Calculated properties

BiInWO6 (Pna21); HSE06; calculated VBM–CBM gap 3.64 eV
PbPt2GaAl3O11 (P63mc), temperature: 300; r²SCAN; κL,c(300 K) from DFT (r2SCAN) + phonon BTE 4.51 W m-1 K-1
MgBe2O3 (Cmc21), (100) surface; r²SCAN; γ_surf 1.41 J/m²
cubic Sc3HfN4 (Pm-3m); G0W0 from r²SCAN (remark: a lower bound); G0W0 quasiparticle lifetime of holes 2 eV below the Fermi level 32.9 fs; inelastic mean free path (IMFP) of 2 eV holes from G₀W₀ 15.0 nm
In4GaAl3Te8I4Br4 (P3m1); r²SCAN+rVV10; G 11 GPa; E 28 GPa
monoclinic In2Si2O7 (P21/c); r²SCANh; atomic volume 11.8 Å³/atom; vs measured: In2Si2O7 (C2/m): volume = 11.89 Å³/atom (300 K, diffraction)
hexagonal Ti2InC (P63/mmc); r²SCAN; compression modulus 138 GPa; vs measured: bulk modulus = 148 GPa (211 MAX phase, hexagonal, powder, 300 K, high-pressure synchrotron XRD in DAC)
rhombohedral VOF3 (R-3); r²SCAN; G 8 GPa; E 19 GPa
hexagonal CrRu3B8 (P-6m2), spin-orbit: if heavy; r²SCAN with the coupling to phonons; linear specific heat coefficient γel (r2SCAN, incl. any SOC correction) 8.89 mJ/(mol K²)
tetragonal CaGaN (P4/nmm); r²SCAN; ΔEf -0.86 eV atom⁻¹
monoclinic TiV2O6 (Cm); r²SCAN+U; atomic volume 10.9 Å³/atom
MgAlF5 (C2/c); r²SCAN, of the electrons alone, at long wavelengths; birefringence 0.014; real part of the refractive index 1.385